First-principles data

the (001) tetragonal intermetallic V4Pd5 surface [No. 139] (3.7 Å film) was studied in DFT-HSE06, where its work function φ equals 4.36 eV.

Within DFT-HSE06, monoclinic Zn2HgCdS3Se [No. 8] is found to have a Hg–neighbour distance averaged over the 4 closest atoms of 2.565 Å and a Cd–neighbour distance averaged over the 4 closest atoms of 2.547 Å.

Within DFT-r2SCAN, the point defect K_Sr in tetragonal intermetallic CsSrBi [No. 129] (1 in 8) is found to have a calculated HOMO-LUMO gap of 0.000 eV.

tetragonal HfCuGe2 (hafnium copper germanide) [No. 129] was studied in HISS+SOC, where its calculated bandgap energy equals 0.00 eV. Experimentally, it has a band gap of 0 eV (a metal, no gap).

Within DD-r2SCANH, the neutral point defect V_O (4-fold site) in orthorhombic calcium titanium trioxide (CaTiO3) [No. 74] (40-atom cell) (remark: doubtful: the moment doesn't fit the electron count, so bands are partly filled on this k-mesh) is found to have a calculated largest spacing between adjacent energy levels near the Fermi level of 2.467 eV, a calculated HOMO-LUMO gap of 0.000 eV, a M_tot per cell of 1.5 Bohr magnetons and a largest on-site spin moment of 0.210 Bohr magnetons. Measurements on undoped CaTiO3 (Pnma) find a band gap of 3.6 eV (approximate).

Within Stillinger-Weber (force field), the (010) monoclinic Cd5S2Se2Te surface [No. 8] (8.6 Å film) is found to have a surface formation energy of 0.76 J/m².

The (11-20) surface of MgPt2Ga [P63/mmc] (10.6 Å film) was studied in mBEEF (remark: doubtful: it includes the strain energy of another functional's geometry), where its surface formation energy equals 1.34 J/m².

Ir substituting for Ta in Ba2AlTaO6 [Fm-3m] (1 in 4) was studied in DFT-r2SCAN (remark: doubtful: differences from other cells or methods may come from unequal k-meshes, smearings or other settings), where its largest on-site spin moment equals 0.893 Bohr magnetons.

triclinic RbK2Br3 (rubidium potassium bromide) [No. 1] was studied in DFT-PBEsol, where its formation energy from the elements equals -1.83 eV atom⁻¹.

Within MACE-MPA-0 (machine-learned potential), the point defect As_O in spinel zinc gallium oxide (1 in 16) is found to have a substitution energy E_sub of 6.38 eV.

Within N12, tetragonal intermetallic Y5Pd4In [No. 123] (remark: doubtful: it includes the strain energy of another functional's geometry) is found to have a formation energy from the elements of -0.74 eV atom⁻¹.

A neutral B vacancy in V5B2C [I4/mcm] (32-atom cell) was studied in HSEsol, where its electronic density of states near the Fermi level (within about 0.4 eV) equals 0.317 states/eV per atom.

Within DFT-PBEsol, the neutral point defect Y_Sn (site 2 of 2) in tetragonal intermetallic Y8Sn5Bi [No. 82] (28-atom cell) is found to have an electronic density of states near the Fermi level (within about 0.4 eV) of 0.812 states/eV per atom.

Within PBEsol+SOC, tetragonal uranium(IV) oxysulfide (UOS) [No. 129] (remark: doubtful) is found to have an electronic density of states near the Fermi level (within about 0.2 eV) of 1.847 states/eV per atom.

tetragonal intermetallic Ba3Mg2Zn [No. 123] was studied in DFT-PBEsol, where its electronic density of states near the Fermi level (within about 0.4 eV) equals 0.915 states/eV per atom.

The neutral point defect V_Fe (site 2 of 4) in monoclinic intermetallic Hf3Fe8Ga [No. 8] (36-atom cell) was studied in DFT-PBEsol, where its electronic density of states near the Fermi level (within about 0.4 eV) equals 0.900 states/eV per atom, its spin polarization near the Fermi level equals -4.54 %, its M_tot per cell equals 31.8 Bohr magnetons and its largest on-site spin moment equals 1.733 Bohr magnetons.

Within DFT-PBEsol, tetragonal La4SbTe7 [No. 115] (remark: doubtful) is found to have an electronic density of states near the Fermi level (within about 0.4 eV) of 0.213 states/eV per atom.

Within r2SCAN-L, the neutral point defect V_Ru in tetragonal SrRuAgP (strontium ruthenium silver phosphide) [No. 129] (32-atom cell) is found to have an electronic density of states near the Fermi level (within about 0.4 eV) of 0.454 states/eV per atom.

A (110)-oriented surface of orthorhombic VNiGe (vanadium nickel germanide) [No. 62] (9.3 Å film) was studied in PET-MAD-S 1.6 (machine-learned potential), where its surface formation energy equals 2.18 J/m².

Within SevenNet-l3i5 (machine-learned potential), tetragonal In4PAs2Sb [No. 121] is found to have a bulk modulus B of 45 GPa.

Within PBEsol+SOC, TiAu2Ga [P4/mmm] is found to have an electronic density of states near the Fermi level (within about 0.4 eV) of 0.698 states/eV per atom, a largest on-site spin moment of 0.581 Bohr magnetons and a largest absolute orbital contribution to an atom's magnetic moment of 0.019 Bohr magnetons.

Within PBEsol+SOC, the point defect Zn_In in monoclinic InBiO4 (indium bismuth oxide) [No. 13] (1 in 4) is found to have a M_tot per cell of 1.073 Bohr magnetons, a largest on-site spin moment of 0.368 Bohr magnetons and a largest absolute orbital contribution to an atom's magnetic moment of 0.002 Bohr magnetons.

Within DFT-PBEsol, Hf2Mn3Ge [R-3m] is found to have an electronic density of states near the Fermi level (within about 0.4 eV) of 1.108 states/eV per atom, a spin polarization near the Fermi level of 29.82 % and a largest on-site spin moment of 0.461 Bohr magnetons.

trigonal Mo3ZrS7Te [No. 156] was studied in rev-vdW-DF2, where its electronic density of states near the Fermi level (within about 0.4 eV) equals 0.187 states/eV per atom.

Within PBEsol+DMFT, the (001) tetragonal intermetallic Ir3Co4 surface [No. 139] (12.2 Å film) is found to have a maximum long-time d-shell magnetic moment in the paramagnetic phase of 1.007 Bohr magnetons, a maximum instantaneous local moment of a d shell of 1.710 Bohr magnetons and an effective mass enhancement of 2.197.

Within vdW-DF3-opt1, a (100)-oriented surface of orthorhombic cesium calcium tribromide (CsCaBr3) [No. 63] (4.3 Å film) is found to have a CBM depth below vacuum of 2.85 eV.

L12 InNi3 was studied in r2SCAN+rVV10, where its electronic density of states near the Fermi level (within about 0.4 eV) equals 0.734 states/eV per atom, its spin polarization near the Fermi level equals -53.22 % and its largest on-site spin moment equals 0.354 Bohr magnetons.

Within rVV10, the point defect Ti_Ge in rhombohedral GST-124 (GeSb2Te4) [No. 160] (1 in 7) is found to have a substitution energy E_sub of -0.16 eV.

Within r2SCAN+D3(BJ), orthorhombic GaAl3Sb4 (gallium aluminum antimonide) [No. 25] is found to have a calculated largest spacing between adjacent energy levels near the Fermi level of 1.099 eV and a calculated HOMO-LUMO gap of 1.099 eV.

Within HSEsol+SOC, orthorhombic Y2Sc2BiTe3 (yttrium scandium bismuth telluride) [No. 65] is found to have a V/N of 26.9 Å3/atom.

Within DFT-HSE06, the (010) double perovskite ScCa2SbO6 surface (11.3 Å film) is found to have a calculated bandgap energy of 4.07 eV.

Cr substituting for Mo in Na3MoCl6 [P-31c] (1 in 4) was studied in DFT (LDA) (remark: doubtful: it includes the strain energy of another functional's geometry), where its substitution energy E_sub equals -1.09 eV.